Compound	Symmetry	Functional	Result	lab value
LiSc3Ru2 intermetallic	P4/mmm, #123	r2SCAN meta-GGA	modulus of rigidity (G) 36 GPa; E 90 GPa	-
LaErO3	Pnma	r2SCAN meta-GGA	mean atomic volume 14.9 Å3/atom	volume 15.00 Å³/atom (diffraction)
TaMn intermetallic	Pm-3m, #221	r2SCAN meta-GGA	mean E_vac for a set of vacancies 2.44 eV	-
beta-NaFeO2-type ZnGeN2(0 1 0) surface	-	G0W0@r2SCAN, with the vacuum from r2SCAN	electron affinity from one-shot GW 3.90 eV; IP (G0W0, most stable surface) 7.35 eV	-